Compound, Symmetry, System, expt., Method, Remark, Result
Al3PAs2, P3m1, -, -, DFT (PBEsol), -, "second-order elastic constant C13 39.90 GPa; second-order elastic constant C33 148.5 GPa; second-order elastic constant C44 36.79 GPa; ν (Hill average) 0.268; theoretical Vickers hardness (H_v, empirical model) 6.297 GPa; longitudinal sound velocity v_l (polycrystalline) 6.370 km s⁻¹"
Mo1 N3 Ta1 W1, P3m1, -, -, DFT (PBEsol), -, "near-Fermi-level density of states (DOS, window half-width ≈ 0.2 eV) 0.497 states/eV per atom"
Rb4Mg3MnF12, R-3m, -, -, DFT (r2SCAN), -, maximum atom-resolved spin moment 4.630 μB
Ge1 O6 Sn1 Zn2, R3, +1.5% biaxial strain in the (0001) plane, -, HSE06@PBE, -, computed E_g^dir 3.627 eV
GeSi3O8, P321, +1% biaxial strain in the (0001) plane, -, HSE06@PBE, -, computed bandgap energy 6.40 eV
Al1 Ga3 N4, P3m1, -0.5% biaxial strain in the (0001) plane, -, GFN1-xTB (tight binding), -, elastic strain energy 0.432 meV/atom; mean in-plane stress (negative in compression) -1.090 GPa
Pb6 S7 Sn1, R-3m, -, -, DFT (PBE), doubtful, hole conductivity effective mass (directional harmonic mean) 0.129 mₑ
L21 ZrCu2Al, -, -, -, DFT (r2SCAN), -, volume per atom 15.0 Å3/atom
PbCd2SSe2, P-3m1, "+3.6% biaxial strain in the (0001) plane, other dimensions held", -, PBE0@PBE, -, computed E_g^dir 1.822 eV
BAlN2, P4/mmm, -, -, DFT (PBEsol), doubtful, "near-Fermi-level density of states (DOS, window half-width ≈ 0.2 eV) 0.059 states/eV per atom"
CrTiNbN3, P3m1, -2% biaxial strain in the (11-20) plane, -, DFT (PBEsol), -, total magnetic moment per atom 0.35 μB per atom
Ba1 Ge1 Mn1, P4/nmm, -, "a = 4.5, c = 7.92 Å (diffraction)", DFT (PBE), -, lattice parameter along the a axis 4.329 Å; c-axis length 9.468 Å; density 4.957 g/cm³; average nearest-neighbor distance 2.825 Å
W3MoO12, P4, -3% biaxial strain in the (001) plane, -, HSE06@PBE, -, computed bandgap energy 2.65 eV
Ba2NbSnO6, P4/mmm, -, -, SevenNet-l3i5 (machine-learned potential), -, formation enthalpy -2.46 eV/atom
Al2 Bi1 P1, R-3m, -1.2% biaxial strain in the (0001) plane, -, DFT (PBE), -, density of states at the Fermi level 0.405 states/eV per atom; ⟨v_F⟩ 10.33 10⁵ m/s
Al1 Na1 Te2, I4/mcm, +3% uniaxial strain along [100], -, SCAN, doubtful, hole conductivity effective mass (directional harmonic mean) 0.715 mₑ
Cd1 S5 Zn4, R3m, -, -, PET-MAD-S 1.6 (machine-learned potential), -, second-order elastic constant C44 22.76 GPa
Al1 In1 N4 Sc2, Cmmm, +1% uniaxial strain along [100], -, MACE-MPA-0 (machine-learned potential), -, volume per atom 11.2 Å3/atom
Ba2 Bi3 P1 Pd4, P4mm, -, -, DFT (PBE), -, volume per atom 26.4 Å3/atom
Be3 S1 Se3 Zn1, R3m, -, -, DFT (PBE), -, volume per atom 18.0 Å3/atom
TaMo, R-3m, +1.5% biaxial strain in the (0001) plane, -, rev-vdW-DF2, -, volume per atom 17.0 Å3/atom
Ni1 Si4 Ti3, Pm, +0.75% biaxial strain in the (001) plane, -, PET-MAD-S 1.6 (machine-learned potential), -, elastic strain energy 1.129 meV/atom; mean in-plane stress (negative in compression) 1.618 GPa
Al2 Ba1 O6 Zr1, P21/m, -, -, DFT (PBEsol), -, hole conductivity effective mass (directional harmonic mean) 1.472 mₑ
Cd1 Mg1 Te2, R3m, -1% biaxial strain in the (0001) plane, -, DFT (PBEsol), -, hole conductivity effective mass (directional harmonic mean) 0.248 mₑ; elastic strain energy 1.552 meV/atom; mean in-plane stress (negative in compression) -0.685 GPa